First-principles data

Calculations on MnNi (P4/mmm) with PBEsol yield a lattice constant a of 2.476 Å, a lattice constant c of 3.572 Å, a density of 8.614 g/cm³ and a mean distance to the nearest neighbour of 2.476 Å. Experiment gives it a = 2.61, c = 3.49 Å (diffraction).
Calculations on AlGa2BN4 (P3m1) (at a pressure of 8 GPa) with PBEsol yield a lattice constant a of 2.983 Å, a lattice constant c of 9.828 Å, a density of 5.115 g/cm³ and a mean distance to the nearest neighbour of 1.761 Å.